At the HSE level, CaCu2SiSe4 (space group I-42m) shows a computed smallest valence-to-conduction band separation at the same k-point of 2.49 eV.

According to HSE, KAgO (space group I4/mmm) has a computed smallest valence-to-conduction band separation at the same k-point of 2.90 eV, a density ρ of 3.99 g/cc and an E_compound − E_competing phases of -83 meV per atom. Measurements on KAgO (tetragonal, I-4) find a density of 4.04 g/cm³ (X-ray density).

According to HSE, SrBi2O6 (space group P-31m) has a computed smallest valence-to-conduction band separation at the same k-point of 2.95 eV.

According to HSE, Cu2GeTeS2 (space group Imm2) has a computed smallest valence-to-conduction band separation at the same k-point of 1.23 eV.

According to r²SCAN, RuGa2 (space group Fddd) has a computed smallest valence-to-conduction band separation at the same k-point of 1.13 eV.

At the HSE level, CdBe4Te5 (space group I-4) shows a computed smallest valence-to-conduction band separation at the same k-point of 3.30 eV, a density ρ of 5.34 g/cc and an E_compound − E_competing phases of 31 meV per atom.

According to HSE, c-In2O3 has a computed smallest valence-to-conduction band separation at the same k-point of 2.65 eV. Experiment gives it an optical gap of 3.7 eV.

At the HSE level, RbCuTe3 (space group P-1) shows a computed smallest valence-to-conduction band separation at the same k-point of 1.03 eV, a density ρ of 5.19 g/cc and an E_compound − E_competing phases of 51 meV per atom.

At the HSE level, CsTmCdTe3 (space group Cmcm) (remark: 4f levels left out) shows a computed smallest valence-to-conduction band separation at the same k-point of 2.27 eV. In experiments on CsTmCdTe3 (Cmcm), the band gap is 2.01 eV (orthorhombic).

According to HSEsol, SrZn2O3 (space group Cmc21) has a computed smallest valence-to-conduction band separation at the same k-point of 3.29 eV, a density ρ of 5.33 g/cc and an E_compound − E_competing phases of 20 meV per atom.

According to PBE0, Sm3WO6Cl3 (space group P63/m) (remark: 4f levels left out) has a computed smallest valence-to-conduction band separation at the same k-point of 5.17 eV and a computed electronic band gap Eg with SOC included of 5.13 eV.

According to HSE, Fe2TiSi (space group Fm-3m) has a computed smallest valence-to-conduction band separation at the same k-point of 2.11 eV. In experiments on Fe2TiSi (full Heusler L2_1, Fm-3m), the band gap is 0.4 eV (film, 300 K, optical absorption).

At the HSE level, keatite (SiO2) shows a computed smallest valence-to-conduction band separation at the same k-point of 7.61 eV. As measured, SiO2 (P42/mnm) has an optical gap of 8.75 eV (single crystal, 290 K, optical absorption threshold).

At the HSE level, Sc2GeO5 (space group C2/c) shows a computed smallest valence-to-conduction band separation at the same k-point of 6.12 eV, a computed electronic band gap Eg with SOC included of 6.12 eV, a density ρ of 4.03 g/cc and an E_compound − E_competing phases of 49 meV per atom.

At the HSE level, BaZnOS (space group Cmcm) shows a computed smallest valence-to-conduction band separation at the same k-point of 3.69 eV and a computed electronic band gap Eg with SOC included of 3.40 eV. As measured, BaZnOS (Cmcm) has a band gap of 3.9 eV (powder, diffuse reflectance).

According to HSE, CaY2Ge4O12 (space group P4/nbm) has a computed smallest valence-to-conduction band separation at the same k-point of 5.31 eV.